Simulation summary

rocksalt lead(II) telluride | r2SCAN | formation energy: -0.51 eV/atom [experiment: formation enthalpy = -73.2 kJ/mol, or -0.379 eV/atom (B1, 298 K)]
InBr [Cmcm] | RPBE (remark: it relaxed far from the starting structure) | lattice constant a: 4.859 Å | lattice constant b: 17.141 Å | lattice constant c: 4.885 Å [experiment: a = 4.46, b = 12.39, c = 4.73 Å (diffraction, on the paper's own axes)]
AlI₃ (aluminum triiodide) [P2₁/c] | HSE06, corrected for spin-orbit coupling | computed least direct gap: 4.20 eV
Ni3Si [Pm-3m] | HSE06+D3 | lattice constant a: 3.415 Å [experiment: a = 3.504 Å]
B2 rhodium aluminide | r2SCAN | cohesive energy: 5.68 eV per atom
Heusler Ni₂HfSn | r2SCANh | volume: 15.0 Å³/atom [experiment: volume = 15.19 Å³/atom (diffraction)]
B2 ZrCo [Pm-3m] | r2SCAN | volume: 16.5 Å³/atom [experiment: volume = 16.09 Å³/atom (diffraction)]
ceria (CeO2) [Fm-3m] | BEEF-vdW (remark: without LO-TO splitting) | highest zone-center phonon: 406 cm-1 [experiment: highest zone-centre phonon = 464 cm⁻¹ (cubic fluorite, ceramic, 300 K, Raman scattering)]
VOCl (vanadium(III) oxide chloride) [Pmmn] | B3LYP (remark: it relaxed far from the starting structure) | lattice constant a: 3.351 Å | lattice constant b: 3.779 Å | lattice constant c: 12.477 Å [experiment: a = 3.295 Å (powder X-ray Rietveld refinement, on the paper's own axes)]
rutile nickel difluoride [P4₂/mnm] | r2SCANh | computed band gap: 5.06 eV [experiment: band gap = 9.0 eV]
zincblende boron monophosphide, using the r²SCAN-relaxed structure | QSGW with the vertex | computed band gap: 2.25 eV [experiment: band gap = 1.97 eV (zinc blende, single crystal, 298 K, indirect, electroluminescence)]
GaSb (gallium(III) antimonide) | r2SCANh | isotropic shear modulus: 36.9 GPa | isotropic Young's modulus: 90.7 GPa | isotropic Poisson's ratio: 0.228 | elastic constant C11: 90.1 GPa | elastic constant C12: 38.5 GPa | elastic constant C13: 38.5 GPa [experiment: shear modulus = 34.2 GPa (isotropic average of measured elastic constants), Young's modulus = 88 GPa (zincblende, isotropic polycrystal average), Poisson's ratio = 0.3 (sphalerite), C11 = 88.39 GPa (298 K, ultrasonic wave velocities), C12 = 40.4 GPa (single crystal, 298 K, adiabatic)]